In2AlPSb2 (I-4m2) / PET-OMat-S (machine-learned potential) / elastic constant C44: 31.06 GPa / Poisson's ratio (Hill average): 0.283 / Vickers hardness (empirical estimate): 3.673 GPa / longitudinal speed of sound in a polycrystal: 4.109 km/s / transverse speed of sound in a polycrystal: 2.260 km/s / elastic Debye temperature: 239.1 K
Rb$_4$Al$_3$InBi$_4$H$_4$ (P3m1) / MACE-MPA-0 (machine-learned potential) / elastic constant C44: 10.03 GPa / highest zone-centre vibration of the computed cell: 1464 cm⁻¹ / energy of mixing from RbInBiH and RbAlBiH in the P3m1 structure: 3.797 meV/atom / Poisson's ratio (Hill average): 0.301 / longitudinal speed of sound in a polycrystal: 2.573 km/s / transverse speed of sound in a polycrystal: 1.373 km/s
Na2MgSnSe4 (I-4) / PET-OMat-S (machine-learned potential) (remark: doubtful: it relaxed to a cell whose proportions differ from the given one's by over 8%) / elastic constant C44: 12.66 GPa / Poisson's ratio (Hill average): 0.348 / longitudinal speed of sound in a polycrystal: 3.227 km/s / transverse speed of sound in a polycrystal: 1.558 km/s / elastic Debye temperature: 166.3 K
WMo$_6$ (I4/mmm) / EAM (force field) / elastic constant C44: 118.2 GPa / Poisson's ratio (Hill average): 0.300 / longitudinal speed of sound in a polycrystal: 6.235 km/s / transverse speed of sound in a polycrystal: 3.333 km/s / elastic Debye temperature: 442.6 K
HfTiAg2 (P4mm) / PET-OMAD-S (machine-learned potential) / elastic constant C44: 87.03 GPa / Poisson's ratio (Hill average): 0.308 / longitudinal speed of sound in a polycrystal: 4.312 km/s / transverse speed of sound in a polycrystal: 2.270 km/s / elastic Debye temperature: 290.3 K
Ta4Cr3 (P6/mmm) / PET-OMat-S (machine-learned potential) / elastic constant C44: 86.16 GPa / Poisson's ratio (Hill average): 0.316 / longitudinal speed of sound in a polycrystal: 5.085 km/s / transverse speed of sound in a polycrystal: 2.640 km/s / elastic Debye temperature: 352.6 K
WIr$_8$ (I4/mmm) / PET-MAD-S 1.6 (machine-learned potential) / elastic constant C44: 216.1 GPa / Poisson's ratio (Hill average): 0.222 / longitudinal speed of sound in a polycrystal: 4.901 km/s / transverse speed of sound in a polycrystal: 2.928 km/s / elastic Debye temperature: 396.1 K
MnSb$_2$ (manganese diantimonide) (Pa$\bar{3}$) / DFT-PBEsol / elastic constant C44: 21.74 GPa / largest spin moment on one atom: 3.166 μB / Poisson's ratio (Hill average): 0.331 / longitudinal speed of sound in a polycrystal: 3.805 km/s / transverse speed of sound in a polycrystal: 1.913 km/s / elastic Debye temperature: 226.0 K [observed: MnSb2 (Pnnm): ordered moment 2.7 μB (for Mn, 4 K, powder neutron diffraction)]